First-principles data

formula  symmetry  system  theory  remark  volume [Å³/atom]  expt.
ordered Ge0.375Si0.625  P3m1, No. 156  -  GFN1-xTB (tight binding)  -  22.9  -
PtSnS  P213, No. 198  -  PBEsol  -  19.0  -
Cd3F2Br4  I4/mmm, No. 139  -  r2SCAN  -  30.1  -
zinc-blende CdTe  F-43m  -0.8% uniaxial strain along [001]  PBE  -  35.8  unstrained CdTe (F-43m): volume = 34.01 Å³/atom (diffraction)
Sr2MnO4  I4/mmm, No. 139  -  r2SCAN  -  12.8  volume = 12.80 Å³/atom (diffraction)
CoNi2Si6  Immm  at 2.5 GPa  SevenNet-0 (machine-learned potential)  -  13.0  -
GaBP2  R3m  +1.6% biaxial strain in the (0001) plane  PBE  -  16.5  -
K2Li3GaO4  P21/c, No. 14  -1.6% isotropic strain within the (001) plane  PBE  -  12.5  -
CrNbO2S2  Cmmm  -  MACE-MPA-0 (machine-learned potential)  -  15.4  -
ordered In0.5Ga0.5Sb  P3m1, No. 156  uniaxially strained by -1.5% along [1-100]  PBE  -  33.0  -
Ti4NbN5  I4/m, No. 87  +3% isotropic strain within the (001) plane  PET-OMat-S (machine-learned potential)  -  10.4  -
PbZnO2  P4mm  -1.2% uniaxial strain along [110]  rev-vdW-DF2  -  16.4  -
wurtzite GeC  P63mc  started as wurtzite  GFN1-xTB (tight binding)  -  12.4  -
GeSi2  Cm  at 6 GPa  GFN1-xTB (tight binding)  -  21.4  -
Ba2PbOsO6  Fm-3m, No. 225  at a pressure of 3 GPa  PBEsol  -  15.5  -
In3P2Sb  P3m1  -  PBEsol  -  28.3  -
V4CN3  Pm-3m  at 7.5 GPa  PBEsol  -  8.3  -
TaNb2N3  P-3m1, No. 164  -  SevenNet-0 (machine-learned potential)  -  11.2  -
ordered W0.5Mo0.5O3  P21/m, No. 11  +2% isotropic strain within the (001) plane  PET-MAD-S 1.6 (machine-learned potential)  -  14.4  -
zincblende gallium nitride  -  at a pressure of 1.5 GPa  LAK  -  11.7  GaN (P63mc) at ambient pressure: volume = 11.52 Å³/atom (diffraction)
SrCd3O4  Pm-3m, No. 221  -  PET-OMat-S (machine-learned potential)  -  14.7  -
Zn3SeTe2  P3m1, No. 156  -2% isotropic strain within the (0001) plane  r2SCAN  -  25.8  -
diamond (carbon)  -  +2% isotropic strain within the (110) plane  PBE  -  5.9  unstrained C (Fd-3m): volume = 5.67 Å³/atom (313 K, diffraction)
cubic PbTiO3  Pm-3m  -  optB88-vdW  -  12.4  PbTiO3 (P4mm): volume = 12.67 Å³/atom (158 K, diffraction)
HfSi4C3Ge2  I-4m2, No. 119  -  PBEsol  -  14.9  -
copper  I4/mmm, No. 139  -  MEAM (force field)  -  11.7  Cu (Fm-3m): volume = 11.81 Å³/atom (diffraction)
Ta2W2Mo3  C2/m, No. 12  -2.4% isotropic strain within the (001) plane  PET-OMat-S (machine-learned potential)  -  16.2  -
ordered Cd0.25Zn0.75S0.5Te0.5  P-4m2, No. 115  +0.8% isotropic strain within the (001) plane  CHGNet 0.3.0 (machine-learned potential)  doubtful: it relaxed to a cell whose proportions differ from the given one's by over 8%  26.4  -
CaIn  Pm-3m, No. 221  -  LDA  -  26.0  -
NiAu  C2/m, No. 12  -2% isotropic strain within the (100) plane  SevenNet-l3i5 (machine-learned potential)  -  14.3  -
Cs2TiCl3Br3  R3m, No. 160  at a pressure of 4.5 GPa  PBE  -  27.1  -
rhombohedral Sb  R-3m  -  PBEsol  -  29.9  volume = 29.96 Å³/atom (4 K, diffraction)